DFT results

Task: estimate the DFT-PBEsol result for monoclinic K2PbCd2Te4 (C2/m, No. 12).
Answer: volume 34.2 Å³ per atom

Task: estimate the EAM (force field) result for gamma-TiAl (P4/mmm) (+0.5% uniaxial strain along [001]).
Answer: volume 16.8 Å³ per atom

Q: What does DFT-PBEsol give for SnSi3C2Ge2 (P-4m2)?
A: The volume is 16.1 Å³ per atom.

Task: estimate the PET-OMat-S (machine-learned potential) result for wurtzite mercury(II) selenide.
Answer: volume 30.9 Å³ per atom
In experiments on HgSe (F-43m), the volume is 27.98 Å³/atom (diffraction).

Q: What does DFT-HSE06 give for trigonal In4Al2P3As3 (P3m1, No. 156)?
A: The volume is 25.2 Å³ per atom.

Task: estimate the DFT-PBEsol result for monoclinic Sc4Mn2Fe2Si3Ge (Pm, No. 6) (-1.5% biaxial strain in the (010) plane).
Answer: volume 14.8 Å³ per atom

Task: estimate the PET-OMAD-S (machine-learned potential) result for orthorhombic In6P4SbAs (C222, No. 21).
Answer: volume 27.2 Å³ per atom

Task: estimate the DFT-HSE06 result for VAu3 (P63/mmc) (remark: not the ground state).
Answer: volume 17.3 Å³ per atom